First-principles data

| Crystal | Space group | System | Functional | Volume [Å³/atom] | experiment |
|---|---|---|---|---|---|
| MnO | R-3m | -2.4% biaxial strain in the (0001) plane | DFT (PBEsol) | 10.2 | unstrained MnO (Fm-3m): volume = 10.99 Å³/atom (diffraction) |